Calculated properties

compound; space group; system; measured; theory; remark; result
2H-tin disulfide; P3̄m1; -2.4% biaxial strain in the (0001) plane, other dimensions held; unstrained SnS2 (P-3m1): electronic permittivity 5.7 (along c, infrared reflectivity); PBE+D3(BJ); -; "lowest optical phonon at the zone centre (negative if imaginary) 210.9 cm⁻¹; mean electronic relative permittivity 8.182"
Cs2TeI6; Fm-3m; +2% uniaxial strain along [111]; unstrained Cs2TeI6 (Fm-3m): optical gap 1.59 eV (UV-vis reflectance); PBE0@PBE; -; calculated band gap 2.46 eV
alpha-tin monoxide; -; -1.5% biaxial strain in the (001) plane; "unstrained SnO (litharge type (B10), P4/nmm): a = 3.796 Å; unstrained SnO (tetragonal, P4/nmm): density 6.45 g/cm³ (298 K)"; rev-vdW-DF2; -; "lattice constant a 3.788 Å; lattice constant c 4.906 Å; density 6.356 g/cm³; mean distance to the nearest neighbour 2.231 Å; shortest distance from Sn to its first shell of neighbours 2.231 Å; longest distance from Sn to its first shell of neighbours 2.231 Å"
Cs₃Cl₂Br; Immm; -3.6% uniaxial strain along [100], other dimensions held; -; r²SCAN; doubtful; hole mass (harmonic mean over directions) 1.634 m_e
ordered Sn₀.₆₂₅Ge₀.₃₇₅; Cm; -; -; GGA-PBEsol; -; density of states within about 0.2 eV of the Fermi level 0.072 states/eV per atom
fluorite-type AuIn₂; -; -; volume 22.91 Å³/atom (diffraction); rSCAN; -; volume 23.7 Å³ per atom
ordered Ga₀.₂₅Sc₀.₇₅N; Pmmm; -; -; PET-OMat-S (machine-learned potential); without LO-TO splitting; highest zone-center phonon frequency 634 cm⁻¹
ordered Ge₀.₅Si₀.₅O₂; Cmmm; +1.2% uniaxial strain along [100]; -; GGA-PBEsol; -; "energy relative to the unstrained cell 1.806 meV/atom; uniaxial stress, positive in tension 5.529 GPa"
VFeSb; F4̄3m; on the lattice of NbFeSb; -; r²SCAN; -; lowest optical phonon at the zone centre (negative if imaginary) 183.0 cm⁻¹
ordered In₀.₅Ga₀.₅P₀.₅As₀.₅; P4̄m2; -; -; GFN1-xTB (tight binding); -; volume 24.5 Å³ per atom
hexagonal lanthanum chloride; -; at 2 GPa; LaCl3 (hexagonal, P63/m) at ambient pressure: a = 7.48, c = 4.36 Å, density 3.89 g/cm³; r²SCAN; -; "lattice constant a 7.354 Å; lattice constant c 4.356 Å; density 3.993 g/cm³; mean distance to the nearest neighbour 2.918 Å; shortest distance from Cl to its first shell of neighbours 2.918 Å; longest distance from Cl to its first shell of neighbours 2.936 Å"
LiNiGeO₄; Cmcm; -; -; PBE+U; -; largest spin moment on one atom 1.710 μB
tetragonal barium titanate; P4mm; +3% biaxial strain in the (110) plane; -; rigid-ion Morse (force field); doubtful; lowest optical phonon at the zone centre (negative if imaginary) 165.3 cm⁻¹
NbTaRuCo₅; Pmm2; -; -; WC; -; density of states within about 0.2 eV of the Fermi level 1.007 states/eV per atom
K₂CuSbCl₆; Fm3̄m; -; -; GGA-PBEsol; -; volume 26.1 Å³ per atom
Ag₂Co₂Ge₂O₇; Ama2; -; -; PBE+U; -; largest spin moment on one atom 2.680 μB
ZrMoC₂; R3̄m; -1.2% uniaxial strain along [0001]; -; optB88-vdW; -; "density of states within about 0.2 eV of the Fermi level 0.340 states/eV per atom; mean Fermi velocity 4.817 10⁵ m/s; energy relative to the unstrained cell 2.178 meV/atom; uniaxial stress, positive in tension -5.192 GPa"
ordered Zr₀.₅Ti₀.₅O₂; I4₁/a; -; -; rigid-ion Morse (force field); -; volume 11.0 Å³ per atom
ordered Sn₀.₄₃₇₅Ge₀.₁₈₇₅Si₀.₃₇₅; Pm; -; -; r²SCAN; -; volume 26.7 Å³ per atom
Sr₂TiSnO₆; P4/mbm; on the lattice of Sr2HfSnO6; -; GGA-PBE; -; "mean distance to the nearest neighbour 2.173 Å; mean distance from the Ti site to its 6 nearest neighbours 2.026 Å"
Ti₃NbN₄; P4/mmm; +2.4% uniaxial strain along [110]; -; r²SCAN; doubtful; energy relative to the unstrained cell 9.336 meV/atom
Tb₆Ni₂Sn; Immm; -; -; GGA-PBE; -; volume 25.7 Å³ per atom
ordered W₀.₅Mo₀.₅Se₂; P6̄m2; -1.2% biaxial strain in the (0001) plane; W0.5Mo0.5Se2 (monolayer, P63/mmc): optical gap 1.63 eV (monolayer, 12 K, photoluminescence); PBE0@PBE; -; calculated band gap 1.89 eV
Ag₂CuSn; P3m1; -; -; MACE-MPA-0 (machine-learned potential); -; volume 18.9 Å³ per atom